DFT results

Within vdW-DF3-opt2, TiGeO4 (I4_1/a, no. 88) is found to have a V/N of 9.6 Å³/atom. Ti6Ni2N (C2/m, no. 12) was studied in PET-OMat-S (machine-learned potential), where its V/N equals 14.1 Å³/atom. Ba2AuN (R-3m) was studied in GGA-PBEsol, where its V/N equals 26.9 Å³/atom. Within MACE-MPA-0+D3(BJ) (machine-learned potential), Ge3AsP2 (C2/m, no. 12) is found to have a V/N of 21.7 Å³/atom. InSiO3 (P-31m, no. 162) was studied in r²SCAN, where its V/N equals 13.3 Å³/atom. CaPb3Ge2O8 (C2) was studied in HSE, where its V/N equals 15.5 Å³/atom. ZrCo4Ge6 (I-42m, no. 121) was studied in GGA-PBEsol, where its V/N equals 14.5 Å³/atom. NbSe2Br2 (C2/m, no. 12) was studied in PET-OMAD-S+D3(BJ) (machine-learned potential) (remark: doubtful: it relaxed to a cell whose proportions differ from the given one's by over 8%), where its V/N equals 22.9 Å³/atom. Experimentally, NbSe2Br2 (C2/m) has a volume of 25.58 Å³/atom (293 K, diffraction). Sn6CuAg5 (R-3, no. 148) was studied in r²SCAN, where its V/N equals 22.4 Å³/atom. Within rVV10, Co3RhTe4Br4 (R3m, no. 160) is found to have a V/N of 24.6 Å³/atom. Within r²SCAN, Ca4Nb4Sn3Ge (Amm2, no. 38) is found to have a V/N of 24.2 Å³/atom. SrPdP (I4_1md, no. 109) was studied in PET-OMAD-S (machine-learned potential), where its V/N equals 21.1 Å³/atom. Ti4Ru2Ir (P-1, no. 2) was studied in GGA-PBEsol, where its V/N equals 14.4 Å³/atom. ordered Ta0.5Nb0.5Zn3 (Pmm2, no. 25) was studied in GGA-PBEsol, where its V/N equals 15.2 Å³/atom. Within r²SCAN, NbPtSi2 (P4/nmm) is found to have a V/N of 15.3 Å³/atom. Bi2In2STe5 (P2/m, no. 10) was studied in rev-vdW-DF2, where its V/N equals 31.5 Å³/atom.